Computed values

Within DFT-HSE06, the (001) surface of Ca2SbF (space group Cmce) (ending in Sb over Ca, from the bulk band edges) is found to have a conduction band minimum below the vacuum level of 2.59 eV.

An O vacancy complexed with the H interstitial (V_O–H_i) in HfO2 (space group #29) was studied in PBE0 (remark: the atom fills the vacancy), where its E(3+/+) - E_VBM equals 2.77 eV and its E(+/−) - E_VBM equals 5.44 eV.

Within DFT-r2SCAN, Sr4PtO6(11-20) surface (space group #167) (outermost layer 2 Sr, subsurface 2 O, from the bulk band edges) is found to have a conduction band minimum below the vacuum level of 0.64 eV.

A K vacancy (V_K) in KH4F5 (space group #88) was studied in r2SCAN with HSE06 band edges (remark: further charges may be stable), where its E(0/−) - E_VBM equals 3.94 eV and its E_CBM - E(0/−) equals 6.00 eV.

Within DFT-HSE06, a Te vacancy (V_Te) in Hg3TeS2 (space group #9) (remark: further charges may be stable) is found to have an E(2+/+) - E_VBM of 0.11 eV, an E_CBM - E(2+/+) of 0.01 eV, an E(+/0) - E_VBM of 0.12 eV and an E_CBM - E(+/0) of 0.00 eV.

Mg vacancy in Mg4Nb2O9 (space group P-3c1) (site 4d at 1/3 2/3 0.02) was studied in r2SCAN with HSE06 band edges, where its free-to-bound emission linewidth at room temperature (electron capture in charge state -1) equals 0.75 eV.

N on O's site in Na2Ga2GeO6 (space group C2/m) (site 4i at 0.25 0 0.31) was studied in r2SCAN with HSE06 band edges, where its E(+/0) - E_VBM equals 1.05 eV, its E_CBM - E(+/0) equals 4.10 eV, its E(0/−) - E_VBM equals 2.29 eV and its E_CBM - E(0/−) equals 2.87 eV.

Within DFT-HSE06, interstitial Te in CdZn3Te4 (space group P-43m) is found to have an E(2+/+) - E_VBM of 0.36 eV, an E_CBM - E(2+/+) of 1.68 eV, an E(+/0) - E_VBM of 0.42 eV and an E_CBM - E(+/0) of 1.62 eV.

Within DFT-r2SCAN, ScHf2Zr3N6(001) surface (space group #12) (outermost layer a half-occupied layer of Zr, subsurface 3 N) is found to have a mean of the two principal surface stresses (tension positive) of 0.8 N/m.

Pd2IrTe6 (space group P-31m) was studied in r2SCAN+rVV10, where its relaxation strain of the exfoliated layer equals -3.6 %, its interlayer spacing in the crystal equals 5.23 Å and its shortest distance between atoms in adjacent layers equals 3.39 Å.

Substitutional Fe on the Cu site (Fe_Cu) in BaCu2O2 (space group #141) was studied in r2SCAN with HSE06 band edges, where its PL band width W(300 K) for hole capture by the 0 state equals 0.32 eV.

Within r2SCAN+rVV10, HfTe2 (space group #166) is found to have a calculated bandgap in the monolayer limit of 0.00 eV.

S on O's site next to interstitial Na in α-quartz SiO2 (space group P3221) was studied in PBE0 (remark: the host may rearrange around Na_i(-1)), where its E_bind (positive means attraction) for S_O^× + Na_i′ -> (S_O-Na_i)′ equals 1.11 eV.

Within DFT-r2SCAN, Na3Ca2BiO6(010) surface (space group #70) (outermost layer O, subsurface Na3Ca2BiO4, from the bulk band edges) is found to have a conduction band minimum below the vacuum level of 2.88 eV.

scheelite-type ScVO4 (space group I41/a) was studied in DFT-r2SCAN, where its V/N equals 10.4 Å³/atom. Measurements on ScVO4 (I41/amd) find a volume of 11.79 Å³/atom (296 K, diffraction).

Ti vacancy in TiSnO3 (space group P21/m) was studied in r2SCAN+rVV10 with HSE06 band edges (remark: further charges may be stable), where its ZPL position for electron capture by a center of charge 0 equals 2.23 eV, its Franck–Condon relaxation energy on electron trapping by the 0 charge state equals 1.17 eV, its average phonon energy for electron capture in charge state 0 equals 42 meV, its classical barrier for electron capture by multiphonon emission at a center of charge 0 equals 0.24 eV, its emission maximum assuming radiative electron capture by a center of charge 0 equals 1.06 eV and its free-to-bound emission linewidth at room temperature (electron capture in charge state 0) equals 0.64 eV.